Pt2AuGa2 intermetallic [P4/mbm, no. 127], (100)-oriented surface, 11.1 Å thick by r²SCAN+D3(BJ)-ATM → vacuum work function 4.95 eV
BaZn3Ga4 [P4/mmm], Ge substituting for Ga, 1 in 16 by HSE12s → DOS near E_F (about ±0.4 eV) 0.309 states/eV per atom
Li2TeCl6 [P-31m, no. 162], two-dimensional structure, 2L by r²SCAN+D3(BJ) → computed min. direct gap 3.144 eV
beryllium cadmium sulfide (BeCd3S4) [P-43m, no. 215], Se_{S}, 1 out of 16 by GGA-PBEsol → substitution energy 0.29 eV
rubidium lithium cadmium oxide (RbLiCd3O4) [Cm, no. 8], V_{O}⁰ (site 1 of 4), 27-atom simulation cell, with respect to the elemental phases by GGA-PBEsol → defect formation enthalpy ΔH_f 2.84 eV
calcium zinc germanide (CaZnGe) [P-62m, no. 189], (10-10)-oriented surface, 6.0 Å thick by GGA-PBEsol → surface formation energy 1.19 J/m2
Pd8As2P(100) slab [C2/m, no. 12], 20.2 Å thick by optB88-vdW → vacuum work function 4.79 eV
Ba3SiO(001) slab [Pnma, no. 62], 3.7 Å thick by HSE → computed energy gap 0.28 eV [observed: bulk Ba3SiO (orthorhombic inverse perovskite, Pnma): band gap 0.62 eV (ceramic, 300 K, diffuse reflectance)]
GeSiCSn [Pmm2, no. 25] by HSE → DOS near E_F (about ±0.4 eV) 0.079 states/eV per atom
Fe4PtNi intermetallic [Pmmm, no. 47], (110)-oriented surface, 6.2 Å thick by GGA-PBEsol → largest local magnetic moment (spin contribution) 2.917 μ_B
AgAl3 intermetallic [P4/nmm, no. 129], (100)-oriented surface, 10.1 Å thick by GGA-PBEsol → DOS near E_F (about ±0.2 eV) 0.420 states/eV per atom
TiAg3Zn12 intermetallic [P4/mmm, no. 123], Cd_{Ag} (site 1 of 2), 1 out of 6 by PET-MAD-S 1.6 (machine-learned potential) → substitution energy 0.44 eV
Ag2CuSn intermetallic [Pmmn, no. 59] by r²SCAN+D3(BJ) (remark: doubtful: it includes the strain energy of another functional's geometry) → formation enthalpy 0.07 eV per atom
ZrRu2Ge2 [I4/mmm] by GGA-PBEsol → DOS near E_F (about ±0.4 eV) 0.512 states/eV per atom, Hill shear modulus 57.25 GPa, E_VRH 155.6 GPa, elastic stiffness constant C11 242.4 GPa, elastic stiffness constant C12 146.5 GPa, elastic stiffness constant C13 149.1 GPa
C15 NbCr2 [Fd-3m, no. 227] by optB88-vdW → DOS near E_F (about ±0.4 eV) 1.178 states/eV per atom
Pd2CuIn [I4/mmm], (100) surface, 4.1 Å film by optB88-vdW (remark: doubtful) → DOS near E_F (about ±0.2 eV) 0.402 states/eV per atom
CaZnAsH [R-3m, no. 166] by r²SCAN+SOC → computed energy gap 1.08 eV
lanthanum copper zinc silicide (La2CuZnSi2) [P-6m2, no. 187] by r²SCAN → formation enthalpy -0.69 eV per atom
indium gallium nitride (InGa3N4) [Pmm2, no. 25], V_{N}⁰ (next to 2 Ga and 2 In), 32-atom simulation cell, with respect to the elemental phases by r²SCAN → defect formation enthalpy ΔH_f 2.58 eV
mercury zinc telluride (HgZn6Te7) [P1, no. 1], V_{Te}⁰ (site 5 of 7), 28 atoms per supercell by PBEsol+U → computed widest gap in the density of states around E_F 1.154 eV, computed E_gap (HOMO-LUMO) 1.154 eV
hafnium diantimonide(101) slab [I4/mcm, no. 140], 6.8 Å thick by optPBE-vdW → DOS near E_F (about ±0.2 eV) 0.568 states/eV per atom
layered perovskite Sr2RuO4 [I4/mmm], K substituting for Sr, 1 in 10 by r²SCAN → substitution energy 3.05 eV
pyrite-type lead(IV) oxide(001) slab [Pa-3, no. 205], 5.4 Å thick by HSE → IP 8.39 eV
bismuth oxytelluride [I4/mmm, no. 139], Sn_{Bi}, 1 out of 10 by HSE (remark: doubtful: it includes the strain energy of another functional's geometry) → substitution energy 0.25 eV